DFT results

- bare TiN(111), ending in Ti: r2SCAN+rVV10 (remark: the slab's magnetism is unchecked; the slab's magnetism is probably much exaggerated) vacuum work function 4.6 eV
- clean Au(111): RPBE on r2SCAN+rVV10 geometries (remark: the real surface's full reconstruction is left out) vacuum work function 5.0 eV
- Ni2Al3(0001) (No. 164), outer planes as cut: Al/Al/Ni/Al at depths of 0.0/1.4/2.5/3.2 Å, axes: 4.0 × 4.0 × 4.9 Å: r2SCAN+rVV10//rev-vdW-DF2 (remark: not checked against measurements) vacuum work function 4.5 eV
- pseudomorphic monolayer of Ni on Ru(0001): PBEsol (remark: the added element's arrangement is assumed) vacuum work function 4.9 eV
- CuAl(310) (No. 12), outer planes as cut: Cu/Cu/Al/Al at depths of 0.0/0.3/0.6/0.7 Å, axes: 12.1 × 4.1 × 6.9 Å: r2SCAN+rVV10//rev-vdW-DF2 (remark: not checked against measurements) vacuum work function 4.5 eV
- Ni2Si(100) (No. 62), outer planes as cut: Si/Ni/Ni/Ni at depths of 0.0/0.2/0.9/1.3 Å, axes: 5.0 × 3.7 × 7.0 Å: r2SCAN+rVV10//rev-vdW-DF2 (remark: not checked against measurements) vacuum work function 4.8 eV [experiment: Ni2Si (Pnma): work function 4.9 eV]
- PtSi(110) (No. 62), outer planes as cut: Si/Pt/Pt/Si at depths of 0.0/0.5/0.6/1.1 Å, axes: 5.7 × 3.6 × 6.0 Å: rev-vdW-DF2 (remark: not checked against measurements) vacuum work function 5.1 eV [experiment: PtSi (Pnma): work function 5.4 eV (300 K)]
- TaSi2(10-12) (No. 181), outer planes as cut: Si/TaSi/Ta/TaSi at depths of 0.0/0.4/0.8/1.3 Å: rev-vdW-DF2 (remark: not checked against measurements) vacuum work function 4.5 eV [experiment: TaSi2 (P6222): work function 4.71 eV (298 K)]
- NiAl(100) (No. 221), outer planes as cut: Ni/Al/Ni/Al at depths of 0.0/1.4/2.9/4.3 Å: optB88-vdW//rev-vdW-DF2 (remark: not checked against measurements) vacuum work function 5.0 eV [experiment: NiAl (CsCl structure (B2), Pm-3m): work function 4.81 eV ((110) face, photoemission low-energy cutoff)]
- pseudomorphic monolayer of Rh on Ir(111): RPBE (remark: the added element's arrangement is assumed) vacuum work function 4.9 eV
- Cu(110) under 3% of biaxial tension: PBEsol vacuum work function 4.5 eV
- TiSi2(100) (No. 70), axes: 4.8 × 8.3 × 8.5 Å: optB88-vdW//rev-vdW-DF2 (remark: not checked against measurements) vacuum work function 4.1 eV [experiment: TiSi2 (Fddd): work function 4 eV (approximate mid-value of reported values)]
- VSi2(11-20) (No. 180), outer planes as cut: V2Si2/Si2/VSi2/V2Si4 at depths of 0.0/0.1/1.2/2.3 Å: RPBE//rev-vdW-DF2 (remark: not checked against measurements) vacuum work function 4.1 eV [experiment: VSi2 (P6422): work function 4.63 eV (photoemission in ultrahigh vacuum)]
- Co(0001) surface alloy with 25 at.% Ir in the outermost layer: RPBE (remark: the added element's arrangement is assumed) vacuum work function 5.0 eV
- MoSi2(112) (No. 139), outer planes as cut: Si/Si/Mo/Si at depths of 0.0/0.7/1.3/2.0 Å, axes: 3.2 × 3.2 × 7.9 Å: rev-vdW-DF2 (remark: not checked against measurements) vacuum work function 4.6 eV [experiment: MoSi2 (I4/mmm): work function 4.5 eV (approximate mid-value of reported values)]
- PdAl(110) (No. 198), outer planes as cut: AlPd/Pd/Pd/AlPd at depths of 0.0/0.7/1.0/1.7 Å: rev-vdW-DF2 (remark: not checked against measurements) vacuum work function 4.7 eV
- Pt2Si(101) (No. 139), outer planes as cut: Pt/Pt/Si/Pt at depths of 0.0/1.7/2.5/3.3 Å, axes: 4.0 × 4.0 × 6.0 Å: rev-vdW-DF2 (remark: not checked against measurements) vacuum work function 4.7 eV [experiment: Pt2Si (I4/mmm): work function 5.6 eV (approximate mid-value of reported values)]
- NbSi2 (P6422), (10-10) surface, outer planes as cut: Si/Si2/Nb/Si2 at depths of 0.0/0.7/1.3/2.0 Å: rev-vdW-DF2 (remark: not checked against measurements) vacuum work function 4.8 eV [experiment: NbSi2 (P6222): work function 4.2 eV]
- IrSi(010) (No. 62), axes: 5.6 × 3.3 × 6.3 Å: RPBE//rev-vdW-DF2 (remark: not checked against measurements) vacuum work function 4.8 eV [experiment: IrSi (Pnma): work function 5.08 eV (photoemission in UHV)]
- Al(132) (No. 225), off-cut from (111), not reconstructed: LDA on rescaled PBEsol geometries (remark: not checked against measurements) vacuum work function 4.3 eV [experiment: Al (Fm-3m): work function 4.1 eV (metal in Al-SiO2-Si contact)]
- CoSi2, (113) surface, fluorite structure, unreconstructed, terrace ending in a whole Si-Co-Si layer, vicinal to (111), lowest-energy edge termination in PBEsol at midway chemical potentials, whose least coordinated atom is Si with 5 neighbours, with 1 more Si atom per period than the crystal and its terraces would have: PBEsol (remark: not checked against measurements) vacuum work function 4.7 eV
- Rh(111) surface alloy with 25 at.% Mo in the outermost layer: PBEsol (remark: the added element's arrangement is assumed) vacuum work function 5.2 eV
- ZrSi2 (Cmcm), (011) surface, outer planes as cut: Zr/Si/Si/Zr at depths of 0.0/0.2/0.6/0.8 Å, axes: 3.7 × 14.8 × 3.7 Å: r2SCAN+rVV10//rev-vdW-DF2 (remark: not checked against measurements) vacuum work function 3.7 eV [experiment: ZrSi2 (Cmcm): work function 3.8 eV (298 K)]
- Ag (Fm-3m), (650) surface, unreconstructed, vicinal to (110): LDA on rescaled PBEsol geometries (remark: not checked against measurements) vacuum work function 4.5 eV [experiment: Ag (Fm-3m): work function 4.26 eV (pure bulk)]